Calculated properties

We ran DFT (r2SCAN) on BaMgPd2Al2 (space group P-3m1) (remark: without LO-TO splitting) and found that its top optical phonon is 311 cm⁻¹.
When HfTi3C2N2 (space group I4/mmm) is calculated with DFT (PBEsol) (remark: without LO-TO splitting), the top optical phonon is 711 cm⁻¹.
We ran DFT (PBEsol) on CaMoO4 (space group P21/c) (remark: without LO-TO splitting) and found that its top optical phonon is 962 cm⁻¹. In experiments on CaMoO4 (I41/a), the highest zone-centre phonon is 877 cm⁻¹ (Raman spectroscopy).
When Sc6CoNi3Zn2 (space group I4mm) (biaxially strained by +1.6% in the (001) plane) is calculated with MACE-MPA-0 (machine-learned potential) (remark: without LO-TO splitting), the top optical phonon is 223 cm⁻¹.
When SrAlF6 (space group Fm-3m) (fixed CaAlF6 cell) is calculated with DFT (PBEsol) (remark: without LO-TO splitting), the top optical phonon is 683 cm⁻¹.
We ran PET-OMat-S (machine-learned potential) on CdAl4As4Se (space group R3m) (remark: without LO-TO splitting) and found that its top optical phonon is 379 cm⁻¹.
We ran DFT (r2SCAN) on zircon-type LuVO4 (under 6 GPa pressure) (remark: without LO-TO splitting) and found that its top optical phonon is 955 cm⁻¹. In the lab, LuVO4 (I41/amd) at ambient pressure shows a highest zone-centre phonon of 899 cm⁻¹ (Raman).
When Rh4Bi4Se3S (space group R3) (+1.6% uniaxial strain along [11-20]) is calculated with DFT (r2SCAN) (remark: without LO-TO splitting), the top optical phonon is 290 cm⁻¹.
We ran DFT (r2SCAN) on InAlPAs (space group P3m1) (under 3 GPa pressure) (remark: without LO-TO splitting) and found that its top optical phonon is 434 cm⁻¹.
We ran hybrid DFT (HSE06) on TiW2Co (space group Imm2) (remark: without LO-TO splitting) and found that its top optical phonon is 298 cm⁻¹.
When ZnGeAs2 (space group R3m) is calculated with DFT (r2SCAN) (remark: without LO-TO splitting), the top optical phonon is 289 cm⁻¹. In experiments on ZnGeAs2 (I-42d), the highest zone-centre phonon is 276 cm⁻¹ (room-temperature micro-Raman).
When LaYO3 (space group P-3m1) (under 7.5 GPa pressure) is calculated with DFT (PBEsol) (remark: without LO-TO splitting), the top optical phonon is 568 cm⁻¹.
We ran PBE0 on BeCd4Se2Te3 (space group Cm) (remark: without LO-TO splitting) and found that its top optical phonon is 476 cm⁻¹.
When L12-ordered CoPt3 is calculated with MEAM (force field) (remark: without LO-TO splitting), the top optical phonon is 208 cm⁻¹.
We ran DFT (LDA) on F (space group Fmmm) (at 3 GPa) (remark: without LO-TO splitting) and found that its top optical phonon is 897 cm⁻¹.
When Ag7P (space group Fm-3m) is calculated with GFN1-xTB (tight binding) (remark: without LO-TO splitting), the top optical phonon is 187 cm⁻¹.
When NaO3 (space group P21) (at 5 GPa) is calculated with hybrid DFT (HSE06) (remark: without LO-TO splitting), the top optical phonon is 1154 cm⁻¹.
When Ba3PtN (space group Pm-3m) is calculated with vdW-DF2 (remark: without LO-TO splitting), the top optical phonon is 115 cm⁻¹.
When NaCa2AlS4 (space group I-42m) is calculated with DFT (PBEsol) (remark: without LO-TO splitting), the top optical phonon is 427 cm⁻¹.
We ran GAM on IrCuAl2 (space group P4/mmm) (remark: without LO-TO splitting) and found that its top optical phonon is 389 cm⁻¹.
We ran DFT (PBEsol) on TiCr5 (space group C2/m) (-2.4% biaxial strain in the (010) plane) (remark: without LO-TO splitting) and found that its top optical phonon is 380 cm⁻¹.
We ran DFT (LDA) on Ge3Si2 (space group R-3m) (biaxially strained by +4.5% in the (0001) plane) (remark: without LO-TO splitting) and found that its top optical phonon is 432 cm⁻¹.
When ZnAlPTe (space group R3m) is calculated with PET-OMat-S (machine-learned potential) (remark: without LO-TO splitting), the top optical phonon is 383 cm⁻¹.
When RbF2 (space group I4/mmm) (uniaxial [100] strain of +3%, laterally clamped) is calculated with SevenNet-l3i5 (machine-learned potential) (remark: without LO-TO splitting), the top optical phonon is 429 cm⁻¹.
When rock-salt TiN (space group Fm-3m) is calculated with DFT (PBEsol) (remark: without LO-TO splitting), the top optical phonon is 535 cm⁻¹.
When Sc2ZrN3 (space group Immm) (uniaxial [010] strain of -1.5%, laterally clamped) is calculated with SevenNet-l3i5 (machine-learned potential) (remark: without LO-TO splitting), the top optical phonon is 537 cm⁻¹.
We ran DFT (r2SCAN) on YWN3 (space group P21/m) (remark: without LO-TO splitting) and found that its top optical phonon is 962 cm⁻¹.
We ran PET-OMAD-S (machine-learned potential) on CGe3Si8 (space group P3m1) (remark: without LO-TO splitting) and found that its top optical phonon is 732 cm⁻¹.
We ran rVV10 on CdI2-type SnSe2 (+0.75% axial strain in the [1-100] direction) (remark: without LO-TO splitting) and found that its top optical phonon is 220 cm⁻¹.
When Co2MnAl (space group P4/mmm) is calculated with GAM (remark: doubtful; without LO-TO splitting), the top optical phonon is 366 cm⁻¹.
We ran WC on L12 Ni3Pd (remark: without LO-TO splitting) and found that its top optical phonon is 301 cm⁻¹.
When CaMgSi (space group Pnma) is calculated with DFT (PBEsol) (remark: without LO-TO splitting), the top optical phonon is 294 cm⁻¹.